Simulation summary

Crystal, Space group, Functional, V/N [Å³ per atom], lab value
fluorite-type lutetium dihydride, No. 225, DFT-r2SCAN, 10, volume 10.62 Å³/atom (diffraction)
Rb2NiPdF6, No. 123, DFT-HSE06, 15, -